Calculated properties

r²SCAN+rVV10 gives LiSbP2Se6 (P-31c) a ρ of 4.41 g/cm^3, an energy relative to competing phases of -20 meV per atom and a cohesive energy per atom of 3.18 eV/atom.
a calculation of effective masses (r²SCAN on HSE06's structure, without spin-orbit coupling) predicts that AlGaCaO₄ (P1) has a mean hole effective mass mh* of 9.98 m_e, an electron DOS mass of 0.43 m_e, a smallest principal value of the conduction-band effective mass tensor of 0.41 m_e, a m*e along the heaviest axis of 0.46 m_e, a splitting between the lowest and next conduction bands at the conduction band minimum of 2.35 eV and a m*_DOS,h of 13.28 m_e.
linear response in r²SCAN predicts that AlGaCu (F4̄3m) has a λep of 0.33.
r²SCAN gives WTeO6 (P312) an electronic part of the relative permittivity (εel) of 5.57, a lowest zone-center optical phonon frequency of 203 cm⁻¹ and a frequency of the highest optical mode at the Γ point (LO–TO splitting included) of 919 cm⁻¹.
r²SCAN predicts that Pt₂Li₃Sb₂ (P4̄m2) has a ρ of 9.00 g/cm^3, a cohesive energy per atom of 3.74 eV/atom and a density of states at the Fermi energy of 0.40 per eV per atom.
PBEsol gives HgMg₄Ca (Cmmm) a formation energy per atom of -0.16 eV/atom.
anisotropic Eliashberg theory in PBEsol gives Ru2BeAl (Fm-3m) a Tc obtained by solving the anisotropic Eliashberg equations of 8.4 K.
r²SCAN+rVV10 gives CrLi₂Cl₆ (P312) a formation energy per atom of -1.59 eV/atom.
PBEsol predicts that CuPd₂LiH (P4/mmm) has a resistivity ρ at 300 K of 6.2 μΩ cm.
HSE06 gives Zn₃LaP₃ (P6₃/mmc) a calculated Eg of 0.60 eV. Experiment gives it a band gap of 0.4 eV (hexagonal ScAl3C3-type, powder, UV-Vis diffuse reflectance).
r²SCAN with independent particles and HSE06's gap, at 589 nm gives Ca₃Sn₁₂B₁₀O₃₀ (P1̄) a Δn at 589 nm (for hν < direct Eg) of 0.116 and a refractive index n at 589 nm (below the direct band gap) of 1.98.
HSE06 predicts that LiC₅O₄N₂H₃·H₂O (P1) has a calculated Eg of 4.12 eV.
r²SCAN+rVV10 predicts that WPb₂CaO₆ (R3) has a net spin moment of 0.00 μB per atom.
r²SCAN+rVV10, averaged at 300 K predicts that BiNaS₂ (Cccm) has a mean hole effective mass mh* of 0.25 m_e.
PBEsol gives LaReSi (P4/nmm) a formation energy per atom of -0.42 eV/atom.
a learned potential, at 300 K with vibrations, on a structure that the potential relaxed and DFT didn't predicts that IrTaSi (Pnma) has a finite-temperature volume V at room temperature (MLIP, vibrations included) of 14.65 Å3/atom. In the lab, it shows a volume of 14.64 Å³/atom (diffraction).
r²SCAN gives RaBaSn2O6 (P4/mmm) a mean atomic volume of 14.3 Å3/atom.
r²SCAN predicts that KAgF4 (I4/mcm) has a ρ of 3.75 g/cm^3, an energy relative to competing phases of -75 meV per atom and a cohesive energy per atom of 3.13 eV/atom. In experiments on it, the density is 3.81 g/cm³ (KBrF4 type, powder, X-ray density).
HSE06+D3 gives CdS (R-3m) a calculated Eg of 1.85 eV. Measurements on CdS (phase not stated) find a band gap of 2.4 eV (bulk crystal).
HSE06 gives cubic perovskite CsCaF3 (Pm-3m) a mean atomic volume of 18.8 Å3/atom.
r²SCAN+D4 predicts that GeAsSe (C2/m) has a net spin moment of 0.00 μB per atom.
r²SCAN+rVV10 predicts that WK₂Cl₆ (I4/mmm) has a mean atomic volume of 25.8 Å3/atom.
r²SCAN+D4 predicts that Y₂ONCl (I4̄m2) has a net spin moment of 0.00 μB per atom.
r²SCAN gives PtSiSb (P2₁/c) a net spin moment of 0.00 μB per atom.
r²SCAN's bands fitted to HSE06's (with spin-orbit coupling) gives NbSr₃ON₃ (R3m) (temperature: 600, bands: hse06, doping: 21) a bandgap of the input band structure (HSE06 with spin-orbit coupling, negative if the bands overlap) of 2.48 eV.
r²SCAN+D4 predicts that WS₄ (C2) has a conduction-band effective mass of 0.45 m_e.
r²SCAN gives HfSb (P2₁3) a formation energy per atom of -0.61 eV/atom.
r²SCAN gives NaSH·H₂O (Cc) a low-frequency dielectric constant of 4.3.
r²SCAN predicts that HfPbO₃ (R3m) (remark: without LO-TO splitting) has a highest phonon wavenumber at q = 0 (without LO–TO splitting) of 572 cm⁻¹.
r²SCAN+rVV10 gives InBaKBr₄ (I2₁2₁2₁) a formation energy per atom of -1.85 eV/atom.
r²SCAN predicts that La₂BaO₄ (Fd3̄m) has a low-frequency dielectric constant of 18.3.
r²SCAN gives CrTiH₄ (R3̄m) a formation energy per atom of -0.28 eV/atom.